## orthorhombic BaBiO2Cl in #63
WC results
formation energy: -2.1 eV/atom

## monoclinic Tl3Ga3Se5Te in #8
PBE+D3(BJ) results
formation energy: -0.3 eV/atom

## GeSiCSn in R3m
DFT-PBE results
remark: doubtful: it includes the strain energy of another functional's geometry
formation energy: 0.4 eV/atom

## tetragonal SiS2 in I-42d
DFT-r2SCAN results
remark: doubtful: it includes the strain energy of another functional's geometry
formation energy: -0.8 eV/atom
lab value: SiS2 (Ibam): formation enthalpy -250 kJ/mol (298 K, thermochemical tables)

## trigonal Ga3AlIn2N6 in #157
PBE+D3(BJ) results
remark: doubtful: it includes the strain energy of another functional's geometry
formation energy: -0.5 eV/atom

## monoclinic ReWS4 in #6
SevenNet-l3i5 (machine-learned potential) results
remark: doubtful: it includes the strain energy of another functional's geometry
formation energy: -0.6 eV/atom

## monoclinic Li2Ga2TaVS8 in #12
DFT-PBE results
remark: doubtful: it includes the strain energy of another functional's geometry
formation energy: -0.9 eV/atom

## hexagonal Ag6GaSn in #187
optB86b-vdW results
remark: doubtful: it includes the strain energy of another functional's geometry
formation energy: 0.0 eV/atom

## orthorhombic GeAsSe in #52
revPBE+D3(BJ) results
remark: doubtful: it includes the strain energy of another functional's geometry
formation energy: -0.1 eV/atom

## In5P2AsSb2 in R3m
r2SCAN+rVV10 results
remark: doubtful: it includes the strain energy of another functional's geometry
formation energy: -0.2 eV/atom

## BiSbIBr5, freestanding sheet
PET-OMAD-S+D3(BJ) (machine-learned potential) results
formation energy: -0.8 eV/atom

## monoclinic Ge2Sb2Se2S3 in #8
DFT (LDA) results
formation energy: -0.3 eV/atom

## monoclinic cadmium metastannate in #12
SevenNet-l3i5 (machine-learned potential) results
formation energy: -1.3 eV/atom

## beta-gallium selenide
SCAN results
remark: doubtful: it includes the strain energy of another functional's geometry
formation energy: -0.6 eV/atom
lab value: GaSe (phase not stated): formation enthalpy -161.2 kJ/mol

## trigonal Ga2AlNP2 in #156
MACE-MPA-0 (machine-learned potential) results
formation energy: -0.3 eV/atom

## Ta5NbCN2 in P1
MACE-MPA-0 (machine-learned potential) results
formation energy: -0.8 eV/atom

## monoclinic CoPdGe2 in #4
DFT-PBEsol results
formation energy: -0.3 eV/atom

## Sn3Ge3Se2STe3 in Cm
DFT-PBE results
remark: doubtful: it includes the strain energy of another functional's geometry
formation energy: -0.2 eV/atom

## In3Al4PAs6 in Cm
DFT-r2SCAN results
remark: doubtful: it includes the strain energy of another functional's geometry
formation energy: -0.5 eV/atom

## orthorhombic Tl2Ga2Se2TeS in #42
DFT-r2SCAN results
remark: doubtful: it includes the strain energy of another functional's geometry
formation energy: -0.6 eV/atom

## rhombohedral Sb3As4P in #160
DFT-PBEsol results
formation energy: 0.0 eV/atom

## hexagonal Cu6PtNi in #187
DFT-r2SCAN results
formation energy: 0.0 eV/atom

## anatase hafnium oxide in #141
AM05 results
formation energy: -3.5 eV/atom
lab value: HfO2 (phase not stated): formation enthalpy -1118 kJ/mol (298 K)

## CdZnTe2 in R3m
PET-OMat-S (machine-learned potential) results
formation energy: -0.5 eV/atom

## orthorhombic HfTiSi4 in #38
SevenNet-l3i5 (machine-learned potential) results
formation energy: -0.6 eV/atom

## triclinic SbAsTa2O8 in #1
DFT (LDA) results
remark: doubtful: it includes the strain energy of another functional's geometry
formation energy: -2.4 eV/atom

## TaTiMo10 in I4/mmm
DFT-PBE results
formation energy: -0.1 eV/atom

## chalcopyrite copper gallium diselenide
MS2 results
remark: doubtful: it includes the strain energy of another functional's geometry
formation energy: -0.4 eV/atom
lab value: formation enthalpy -316.6 kJ/mol

## orthorhombic FeAlO2Cl2 in #25, freestanding sheet, 1-layer
rev-vdW-DF2 results
remark: not the ground state
formation energy: -1.8 eV/atom

## IrPtGe2 in Pmc21
DFT-PBE results
formation energy: -0.4 eV/atom

## trigonal zirconium ditelluride in #164
DFT (LDA) results
remark: doubtful: it includes the strain energy of another functional's geometry
formation energy: -0.9 eV/atom
lab value: formation enthalpy -294.1 kJ/mol (powder, 298.15 K, fluorine combustion calorimetry)

## hexagonal zirconium disulfide in #194
vdW-DF results
formation energy: -1.6 eV/atom
lab value: ZrS2 (P-3m1): formation enthalpy -138 kcal/mol, or -1.99 eV/atom (298 K)